DFT results

Mg2MnNi3 intermetallic (R-3m, No. 166) by DFT-r2SCAN -> computed band-gap energy 0.00 eV
yttrium platinum arsenide (YPtAs) (P63/mmc, No. 194) by DFT-r2SCAN -> computed band-gap energy 0.00 eV
iron silver germanide (Fe2AgGe) (P-1, No. 2) by DFT-r2SCAN -> computed band-gap energy 0.00 eV
molybdenum boride (Mo7B2) (P-4m2, No. 115) by DFT-r2SCAN -> computed band-gap energy 0.00 eV
nickel zirconium tin oxide (NiZrSnO6) (P42nm, No. 102) by r2SCAN+U+rVV10 -> computed band-gap energy 0.64 eV
AlCMoN (P63mc, No. 186) by DFT-r2SCAN -> computed band-gap energy 0.38 eV
O3Se2Te2 (P21, No. 4) by r2SCAN+rVV10 -> computed band-gap energy 1.30 eV
AcInSeS (I-4m2) by DFT-HSE06 -> computed band-gap energy 0.60 eV
copper scandium sulfide (CuScS2) (P3m1, No. 156) by DFT-HSE06 -> computed band-gap energy 2.00 eV; vs measured: band gap = 2.05 eV (powder, diffuse reflection spectroscopy)
Ca5GeP2 (Cmce, No. 64) by DFT-r2SCAN -> computed band-gap energy 1.06 eV
silver gold bromide (AgAuBr3) (C2/m, No. 12) by r2SCAN+rVV10 -> computed band-gap energy 0.47 eV
BiNaPo6Sr6Te2 (Fm-3m, No. 225) by HSE06 with spin-orbit coupling -> computed band-gap energy 0.85 eV
SrVN2 (P4/nmm) by DFT-r2SCAN -> computed band-gap energy 0.31 eV
scandium oxide (Sc2O3) (P63cm, No. 185) by DFT-r2SCAN -> computed band-gap energy 3.51 eV; vs measured: Sc2O3 (Ia-3): band gap = 6.3 eV
aluminum titanium sulfide (AlTiS3) (R3m, No. 160) by r2SCAN+rVV10 -> computed band-gap energy 0.00 eV
Bi3ClO2SSe (I4mm, No. 107) by DFT-HSE06 -> computed band-gap energy 1.28 eV